DFT results

| compound | symmetry | system | theory | result | expt. |
|---|---|---|---|---|---|
| NaCuC2 | P4/mmm | -0.5% uniaxial strain along [100] | r²SCAN | c lattice constant 4.913 Å; density 2.702 g/cm3; mean NN distance 1.756 Å; distance from carbon to the closest atom in its first coordination shell 1.244 Å; maximum distance from C to its first-shell neighbors 1.244 Å; average transverse strain 0.081 % | unstrained NaCuC2 (P4/mmm): c = 4.96 Å (X-ray powder diffraction) |
| SrCa3Cd2O6 | C2 | - | HSE | frequency of the highest optical mode at Γ in the computed cell 478.7 cm^-1; energy relative to the composition-weighted average of SrCa5O6 and SrCd5O6 in their C2/m forms -10.69 meV atom⁻¹ | - |